Computed values

When MnFeO$_2$ (space group C2/m) is calculated with r2SCAN+U, the formation energy from the elements is -1.7 eV/atom.
We ran r2SCAN+rVV10 on AlSi$_{12}$C$_{12}$NH (space group P$\bar{3}$m1) and found that its formation energy from the elements is -0.4 eV/atom.
When Ba$_4$Sr$_8$Ca$_4$LaAsS$_{16}$ (space group I4/m) is calculated with r2SCAN+rVV10, the formation energy from the elements is -2.4 eV/atom.
When FeTi$_2$VO$_6$ (space group P1) is calculated with r2SCAN+U, the formation energy from the elements is -2.7 eV/atom.
We ran DFT-r2SCAN on CeZr$_6$Sn$_{16}$TcO$_{48}$ (space group P$\bar{3}$1m) and found that its formation energy from the elements is -2.3 eV/atom.
We ran DFT-r2SCAN on Ba$_2$WO$_2$N$_2$ (space group C2/m) and found that its formation energy from the elements is -2.0 eV/atom.
When MnAg3In2 (space group P-3m1) is calculated with DFT-r2SCAN, the formation energy from the elements is 0.0 eV/atom.
When Tl$_2$Zn$_3$S$_4$ (space group Ibam) is calculated with DFT-r2SCAN, the formation energy from the elements is -0.7 eV/atom.
When Ni$_3$Pd (space group P2/m) is calculated with DFT-r2SCAN, the formation energy from the elements is 0.0 eV/atom.
When Pr7AuV4O16(AsO4)4 (space group I-42m) is calculated with DFT-r2SCAN, the formation energy from the elements is -2.6 eV/atom.
When Li$_2$IrAl$_2$ (space group R$\bar{3}$m) is calculated with DFT-r2SCAN, the formation energy from the elements is -0.6 eV/atom.
When Cr$_3$Te$_4$ (space group C2/m) is calculated with DFT-r2SCAN, the formation energy from the elements is -0.5 eV/atom.
When ZnGa$_4$As$_4$Te (space group I$\bar{4}$) is calculated with DFT-r2SCAN, the formation energy from the elements is -0.4 eV/atom.
When SrHf(BO3)2 (space group R-3) is calculated with DFT-HSE06, the formation energy from the elements is -3.1 eV/atom.
When AlAs (F-43m) is measured, the formation enthalpy is -120 kJ/mol (298 K, thermochemical tables). We ran r2SCAN+rVV10 on zinc-blende AlAs (space group F-43m) and found that its formation energy from the elements is -0.6 eV/atom.
When CaSc$_2$Se$_4$ (space group P2/m) is calculated with r2SCAN+rVV10, the formation energy from the elements is -2.1 eV/atom.
We ran DFT-HSE06 on CaMg$_5$O$_6$ (space group C2/m) and found that its formation energy from the elements is -2.8 eV/atom.
When Sr$_5$V$_3$O$_{13}$ (space group P6$_3$/m) is calculated with r2SCANh, the formation energy from the elements is -3.0 eV/atom.
When NaCa$_3$CoO$_6$ (space group R$\bar{3}$c) is calculated with DFT-r2SCAN, the formation energy from the elements is -2.3 eV/atom.
In experiments on CaC2 (tetragonal, I4/mmm), the formation enthalpy is -14.1 kcal/mol. When monoclinic calcium acetylide-II is calculated with PBE0, the formation energy from the elements is 0.0 eV/atom.
When NaScPd2 (space group Fm-3m) is calculated with DFT-r2SCAN, the formation energy from the elements is -0.5 eV/atom.
We ran r2SCAN+U on La2CoHfO6 (space group P21/c) and found that its formation energy from the elements is -3.4 eV/atom.
When NiAg6Au17 (space group P-62m) is calculated with DFT-r2SCAN, the formation energy from the elements is 0.0 eV/atom.
When In$_2$TeS$_2$ (space group R$\bar{3}$m) is calculated with DFT-r2SCAN, the formation energy from the elements is -0.5 eV/atom.
When Zr4H (space group P3m1) is calculated with DFT-r2SCAN, the formation energy from the elements is -0.1 eV/atom.
When Sr7W5O22 (space group P-1) is calculated with DFT-HSE06, the formation energy from the elements is -2.7 eV/atom.
We ran DFT-r2SCAN on Cs$_{11}$Sb$_3$O$_{13}$ (space group P1) and found that its formation energy from the elements is -1.6 eV/atom.
We ran r2SCAN+rVV10 on GdBi18Sb5Se36 (space group Pm) and found that its formation energy from the elements is -0.5 eV/atom.
When Mn7Si2B6 (space group I-4m2) is calculated with DFT-r2SCAN, the formation energy from the elements is -0.4 eV/atom.
When Mg$_9$Sb$_2$AsN$_3$ (space group P4/mmm) is calculated with r2SCAN+rVV10, the formation energy from the elements is -0.8 eV/atom.
We ran r2SCAN+rVV10 on Bi$_3$SeS$_3$ (space group P2$_1$/m) and found that its formation energy from the elements is -0.3 eV/atom.
We ran DFT-r2SCAN on RbZr$_2$O$_2$N (space group P6$_3$/mmc) and found that its formation energy from the elements is -2.4 eV/atom.